Calculated properties

| Formula | Symmetry | Case | expt. | Method | Remark | Result |
|---|---|---|---|---|---|---|
| NbMoS3Se | - | free-standing 2D crystal, -0.5% in-plane biaxial strain | - | DFT (PBEsol) | - | theoretical energy band gap 0.00 eV |
| SnGe2O6 | C2 | - | - | DFT (PBEsol) | - | me* 0.38 mₑ |
| Bi2CoAlO6 | Pmm2 | -1.6% (001) biaxial strain | - | rev-vdW-DF2 | not the ground state | magnetic moment 0.40 μB/atom |
| ordered Sn0.2Si0.3Ge0.5 | Imm2 | under uniaxial strain of -1.5% in the [010] direction | - | DFT-LDA | - | energy difference ΔE with respect to the unstrained lattice 2.184 meV atom⁻¹; σ_uniaxial (tensile > 0) -2.050 GPa |
| ordered Sn0.125Si0.375Ge0.5 | Cm | -1.5% (100) biaxial strain | - | PET-OMat-S (machine-learned potential) | - | V/N 23.2 Å3/atom |
| ordered Sc0.5In0.5N | C2/m | [001], [010] shear strain component = +1.5% | - | DFT (PBEsol) | - | energy difference ΔE with respect to the unstrained lattice 0.943 meV atom⁻¹; τ_shear 1.718 GPa |
| CsSnCl2Br | P4/mmm | +1% (001) biaxial strain | - | DFT (PBEsol) | - | V/N 36.1 Å3/atom |
| Na3TlF6 | Fm-3m | - | - | r2SCAN meta-GGA | doubtful | orientationally averaged effective hole mass (harmonic average) 8.070 mₑ |
| niobium monoarsenide | I41md | -1.2% (001) biaxial strain | - | CHGNet 0.3.0 (machine-learned potential) | - | minimum optical phonon frequency ω_min at the Γ point (imaginary modes negative) 81.07 cm-1 |
| Pb5Zr3Sn2O15 | R3m | - | - | MACE-MPA-0 (machine-learned potential) | - | bulk elastic modulus 112 GPa |
| gallium monoselenide | P63/mmc | lattice fixed to that of GaTe | unstrained GaSe (ε, P-6m2): highest zone-centre phonon 307.8 cm⁻¹ (single crystal, 298 K, A1', highest Raman-active mode, Raman scattering) | PBE+D3(BJ) | without LO-TO splitting | ω_max(Γ) 265 cm-1 |
| Sr2NbZrO6 | I4/m | - | - | MACE-MPA-0 (machine-learned potential) | - | V/N 14.0 Å3/atom |
| B2Al4NAs5 | P3m1 | - | - | DFT (PBEsol) | - | formation energy from the elements 0.15 eV per atom |
| silicon(IV) oxide | P6322 | +2.4% (0001) biaxial strain | - | DFT (PBEsol) | - | energy difference ΔE with respect to the unstrained lattice 2.864 meV atom⁻¹; average in-plane stress (tensile positive) 1.284 GPa |
| SbAuNiSn | P3m1 | - | - | PET-OMat-S (machine-learned potential) | without LO-TO splitting | ω_max(Γ) 210 cm-1 |
| ordered Ba0.5Ca0.5SnO3 | P4/mmm | - | - | DFT (PBE) | - | density ρ 6.036 g/cc; average distance from each atom to its closest neighbor 2.229 Å; a 5.842 Å; c lattice constant 4.117 Å; mean distance between the tin site and the 6 closest atoms 2.064 Å |
| Ca3SiS | Pm-3m | - | - | PET-OMAD-S (machine-learned potential) | - | formation energy from the elements -0.86 eV per atom |
| ordered Hf0.25Ti0.75O2 | Cmmm | +1% (001) biaxial strain, out-of-plane dimension fixed | - | HSE06 hybrid DFT | - | theoretical smallest valence-to-conduction band gap at the same k-point 3.644 eV |
| lanthanum scandium oxide | P3m1 | - | - | DFT (PBE) | without LO-TO splitting | ω_max(Γ) 569 cm-1 |
| CuGaBr4 | C2/m | - | - | PBE+D3(BJ) | - | a 12.47 Å; unit-cell edge length b 3.758 Å; c lattice constant 6.477 Å; density ρ 5.053 g/cc; average distance from each atom to its closest neighbor 2.561 Å; angle β between the conventional lattice vectors a and c 101.3 ° |
| SnZnO2 | P4mm | at 6 GPa | - | PBE+D3(BJ) | - | a 3.834 Å; c lattice constant 3.887 Å; density ρ 6.281 g/cc; average distance from each atom to its closest neighbor 2.058 Å; minimum first-shell distance around O 2.006 Å; longest O bond length in the first coordination shell 2.213 Å |
| trizinc diphosphide | Pn-3m | - | Zn3P2 (P42/nmc): volume 18.59 Å³/atom (diffraction) | MACE-MPA-0 (machine-learned potential) | - | V/N 18.6 Å3/atom |
| KMgAs | P4/nmm | +3% (100) biaxial strain | - | DFT (PBE) | - | theoretical energy band gap 0.83 eV |
| CdSnO2 | P4mm | at p = 2 GPa | - | PBE+D3(BJ) | - | elastic stiffness coefficient c11 51.87 GPa; elastic stiffness coefficient c12 84.59 GPa; elastic stiffness coefficient c13 32.38 GPa; elastic stiffness coefficient c33 42.73 GPa; elastic stiffness coefficient c44 -17.19 GPa |